Simulation summary

orthorhombic NbWAl (Cmcm) by PET-OMat-S (machine-learned potential) -> volume per atom 16.6 Å³ per atom
orthorhombic ScBa<sub>2</sub>TaO<sub>6</sub> (Amm2) by PET-OMAD-S (machine-learned potential) (remark: doubtful) -> volume per atom 13.8 Å³ per atom
trigonal MoAlGe (P3<sub>2</sub>12) by hybrid DFT (HSE06) -> volume per atom 14.8 Å³ per atom
rhombohedral CaZrN<sub>2</sub> (R-3m) by DFT (r2SCAN) -> volume per atom 13.3 Å³ per atom
monoclinic Al<sub>2</sub>Ga<sub>2</sub>GeAs<sub>2</sub>Se (C2) by hybrid DFT (HSE06) -> volume per atom 23.5 Å³ per atom
trigonal Ta<sub>5</sub>VC<sub>6</sub> (P-3m1) by DFT (PBEsol) -> volume per atom 10.6 Å³ per atom
orthorhombic TiPtAu<sub>2</sub> (Cmcm) by DFT (r2SCAN) -> volume per atom 16.3 Å³ per atom
monoclinic Mo<sub>2</sub>W<sub>2</sub>Se<sub>7</sub>S (Cm) by HSE06+D3(BJ) -> volume per atom 18.6 Å³ per atom
cubic La<sub>3</sub>Al (Pm-3m) by AM05 -> volume per atom 29.3 Å³ per atom
half-Heusler TiIrAs (F-43m) by DFT (LDA) -> volume per atom 16.5 Å³ per atom
monoclinic La<sub>6</sub>SbAs<sub>2</sub>Te<sub>3</sub> (C2/m) by DFT (r2SCAN) -> volume per atom 32.8 Å³ per atom
tetragonal BaTiS<sub>3</sub> (P4mm) by MACE-MPA-0 (machine-learned potential) -> volume per atom 22.8 Å³ per atom [lab value: BaTiS3 (P63/mmc): volume 22.92 Å³/atom (diffraction)]
L12 TiPd<sub>3</sub> (Pm-3m), (001) biaxial strain, ε = -2% by MEAM (force field) -> volume per atom 14.8 Å³ per atom [lab value: unstrained TiPd3 (Pm-3m): volume 13.94 Å³/atom (diffraction)]
orthorhombic Mg<sub>3</sub>Hf<sub>2</sub>TiIr<sub>3</sub>Ga<sub>3</sub> (Imm2), (001) biaxial strain, ε = +3.6% by DFT (PBEsol) -> volume per atom 15.9 Å³ per atom
monoclinic Ge<sub>4</sub>S<sub>2</sub>SeTe (Cm) by DFT (LDA) -> volume per atom 21.3 Å³ per atom
tetragonal Mg<sub>2</sub>SeS (P4/mmm), 3:3 superlattice by r2SCAN+D4 -> volume per atom 18.8 Å³ per atom